DFT results

K2Na2OCl2 (space group I4/mmm) / PBEsol (remark: without LO-TO splitting) / highest phonon wavenumber at q = 0 (without LO–TO splitting): 419 cm⁻¹
rock-salt indium mononitride (space group Fm-3m), +0.75% isotropic strain within the (001) plane / RPBE (remark: without LO-TO splitting) / highest phonon wavenumber at q = 0 (without LO–TO splitting): 263 cm⁻¹ [observed: InN (F-43m): highest zone-centre phonon 457 cm⁻¹ (film, Raman scattering)]
GaAlO3, 2D sheet / PBEsol (remark: without LO-TO splitting) / highest phonon wavenumber at q = 0 (without LO–TO splitting): 795 cm⁻¹
CuGaOS (space group P3m1) / SevenNet-l3i5 (machine-learned potential) (remark: without LO-TO splitting) / highest phonon wavenumber at q = 0 (without LO–TO splitting): 376 cm⁻¹
In2SeS (space group P-6m2) / PBE+D4 (remark: without LO-TO splitting) / highest phonon wavenumber at q = 0 (without LO–TO splitting): 273 cm⁻¹
GaAl2BN4 (space group Pmm2) / MACE-MPA-0 (machine-learned potential) (remark: without LO-TO splitting) / highest phonon wavenumber at q = 0 (without LO–TO splitting): 954 cm⁻¹
Cd4SeS3 (space group P-43m) / r2SCAN (remark: without LO-TO splitting) / highest phonon wavenumber at q = 0 (without LO–TO splitting): 276 cm⁻¹
HfVO4 (space group R-3m) / CHGNet 0.3.0 (machine-learned potential) (remark: without LO-TO splitting) / highest phonon wavenumber at q = 0 (without LO–TO splitting): 603 cm⁻¹
indium(II) selenide (space group R3m) / PBE+D3(BJ) (remark: without LO-TO splitting) / highest phonon wavenumber at q = 0 (without LO–TO splitting): 224 cm⁻¹ [observed: highest zone-centre phonon 227 cm⁻¹ (gamma (layered), Raman)]
Fe4CoNi (space group Pm) / MEAM (force field) (remark: without LO-TO splitting) / highest phonon wavenumber at q = 0 (without LO–TO splitting): 297 cm⁻¹
delta′-NbN (space group P63/mmc) / PET-OMAD-S (machine-learned potential) (remark: without LO-TO splitting) / highest phonon wavenumber at q = 0 (without LO–TO splitting): 656 cm⁻¹
rhombohedral diantimony triselenide / SevenNet-0+D3(BJ) (machine-learned potential) (remark: without LO-TO splitting) / highest phonon wavenumber at q = 0 (without LO–TO splitting): 188 cm⁻¹ [observed: Sb2Se3 (orthorhombic Pbnm, Pnma): highest zone-centre phonon 213.3 cm⁻¹ (single crystal, Raman spectroscopy)]
Pb3ZrHf2O9 (space group Cmmm) / SevenNet-0 (machine-learned potential) (remark: without LO-TO splitting) / highest phonon wavenumber at q = 0 (without LO–TO splitting): 773 cm⁻¹
magnesium germanium nitride (space group P3m1) / r2SCAN (remark: without LO-TO splitting) / highest phonon wavenumber at q = 0 (without LO–TO splitting): 837 cm⁻¹
In3AlGa2P6 (space group P31m), +1% isotropic strain within the (0001) plane / PBEsol (remark: without LO-TO splitting) / highest phonon wavenumber at q = 0 (without LO–TO splitting): 405 cm⁻¹
hcp copper (space group P63/mmc) / PBEsol (remark: without LO-TO splitting) / highest phonon wavenumber at q = 0 (without LO–TO splitting): 260 cm⁻¹
PtGe4Se2Te3 (space group Cm) / PET-MAD-S 1.6 (machine-learned potential) (remark: without LO-TO splitting) / highest phonon wavenumber at q = 0 (without LO–TO splitting): 180 cm⁻¹
γ-copper monobromide, +1% isotropic strain within the (001) plane / PET-OMAD-S (machine-learned potential) (remark: without LO-TO splitting) / highest phonon wavenumber at q = 0 (without LO–TO splitting): 142 cm⁻¹ [observed: unstrained CuBr (F-43m): highest zone-centre phonon 135 cm⁻¹ (77 K, inelastic neutron scattering)]
MgTl2C2 (space group P-3m1) / PET-OMAD-S (machine-learned potential) (remark: without LO-TO splitting) / highest phonon wavenumber at q = 0 (without LO–TO splitting): 340 cm⁻¹
moissanite-6H (carborundum) / r2SCAN (remark: without LO-TO splitting) / highest phonon wavenumber at q = 0 (without LO–TO splitting): 955 cm⁻¹ [observed: SiC (3-layer polytype, F-43m): highest zone-centre phonon 795 cm⁻¹ (Raman)]
wurtzite gallium(III) antimonide, uniaxially strained by -1% along [0001] / PBE (remark: without LO-TO splitting) / highest phonon wavenumber at q = 0 (without LO–TO splitting): 214 cm⁻¹ [observed: unstrained GaSb (zinc blende, F-43m): highest zone-centre phonon 225.6 cm⁻¹ (Raman scattering)]
cadmium monoxide (space group P42/mnm) / PET-OMat-S (machine-learned potential) (remark: without LO-TO splitting) / highest phonon wavenumber at q = 0 (without LO–TO splitting): 468 cm⁻¹ [observed: CdO (rocksalt, Fm-3m): highest zone-centre phonon 262 cm⁻¹ (infrared measurements)]
IrCo3GeSi3 (space group R3), at 10 GPa / SevenNet-l3i5 (machine-learned potential) (remark: without LO-TO splitting) / highest phonon wavenumber at q = 0 (without LO–TO splitting): 424 cm⁻¹
scandium orthoniobate (space group Cmmm), uniaxially strained by +0.75% along [100] / PBE (remark: without LO-TO splitting) / highest phonon wavenumber at q = 0 (without LO–TO splitting): 763 cm⁻¹